In₂Fe (#69); DFT-r2SCAN (remark: not the ground state); volume 19.8 Å³ per atom
RuB2 (Pmmn), +1% biaxial strain in the (100) plane; vdW-DF-cx; volume 9.1 Å³ per atom; vs experiment: unstrained RuB2 (Pmmn): volume 8.97 Å³/atom (diffraction)